First-principles data

PBE run on Mo2 N3 Ta1 [Pmn21, orthorhombic] finished: formation energy = -0.63 eV per atom
r2SCAN run on Ba4 Ca1 In2 Pt1 [Fmmm, orthorhombic], spin-unpolarized finished: formation energy = -0.54 eV per atom
r2SCAN run on Ga1 Ge1 Pd1 Rh1 U1 [P4/nmm, tetragonal] finished: largest atomic moment = 2.54 μB, magnetisation = 0.00 T, size of the spin polarisation at Fermi level = 0.0 %
r2SCAN run on Be5 N4 Zn1 [P63mc, hexagonal] finished: computed band gap = 2.95 eV
r²SCAN+U run on Mn1 O8 Sr3 Tc2 [Pmc21, orthorhombic] finished: formation energy = -2.51 eV per atom
PBE run on C1 Fe1 Y1 [P4/nmm, tetragonal] finished: density = 5.85 g/cm³, energy above competing phases = -9 meV/atom, cohesive energy = 5.89 eV/atom, states at Fermi level = 0.86 per eV per atom
PBE run on Cd2 Cr1 O4 [Fd-3m, cubic] finished: formation energy = -1.32 eV per atom
r2SCAN run on EuAc3O4Se2 [P3m1] finished: formation energy = -3.18 eV per atom
r²SCAN+rVV10 run on Br1 F5 Rb1 Ru1 [P21/m, monoclinic] finished: volume = 18.4 Å³ per atom
r2SCAN run on BiSCl [Pnma] finished: formation energy = -0.78 eV per atom [experiment: formation enthalpy = -207.5 kJ/mol (powder, 298 K, decomposition pressure measurements)]
PBEsol+DMFT at 600 K with a fixed double counting, paramagnetic run on B1 Co1 Mn1 [P-62m, hexagonal], double counting: fixed, kelvin: 600 finished: paramagnet's gap by DMFT = 0.0 eV, paramagnet's largest lasting local moment along one axis by DMFT = 2.4 μB, largest instantaneous local moment along one axis by DMFT = 2.92 μB
r²SCAN+rVV10 run on As1 Cd1 Rb1 [P4/nmm, tetragonal] finished: computed band gap = 0.58 eV
PBE run on Fe6 Rh9 Sn5 [I-4, tetragonal] finished: volume = 15.1 Å³ per atom
PBE run on S8 Sc4 Tm3 [P4/mmm, tetragonal] (remark: 4f moments left out) finished: net magnetic moment = 0.00 μB per atom
HSE06 run on lithium fluoride (LiF) [P6422, hexagonal] finished: formation energy = -3.00 eV per atom [experiment: LiF (Fm-3m): formation enthalpy = -617 kJ/mol (298 K)]
r2SCAN run on P3 S1 U3 [R-3, rhombohedral] finished: largest atomic moment = 2.08 μB, magnetisation = 0.56 T, size of the spin polarisation at Fermi level = 100 %, lead of parallel spins over the best other order = 92 meV per magnetic atom
PBE run on cadmium thioaluminate (CdAl2S4) [R3m, rhombohedral] finished: net magnetic moment = 0.00 μB per atom
r²SCAN+rVV10 run on K2NiCl6 [P4/mmm] finished: formation energy = -1.40 eV per atom
r²SCAN+U run on manganese(II) chloride (MnCl2) [I-42d, tetragonal] finished: largest atomic moment = 4.33 μB, magnetisation = 0.00 T, lead of parallel spins over the best other order = -45 meV per magnetic atom
r2SCAN run on As1 Mn2 Na1 O6 [R3, rhombohedral] finished: density = 4.83 g/cm³, energy above competing phases = 43 meV/atom, cohesive energy = 4.57 eV/atom
r2SCAN run on Cr1 Cu1 Ga1 [P63/mmc, hexagonal] finished: energy above competing phases = 2 meV/atom, states at Fermi level = 0.47 per eV per atom
r2SCAN run on MnRh3Si2 [P21/m] finished: volume = 13.7 Å³ per atom
HSE06 run on ilmenite lithium niobate finished: computed least direct gap = 5.48 eV [experiment: LiNbO3 (R3c): smallest direct gap = 4.0 eV (single crystal, 298 K, direct transition)]
r2SCAN run on Tl2BaO4 [Pnma] finished: density = 9.35 g/cm³, cohesive energy = 3.95 eV/atom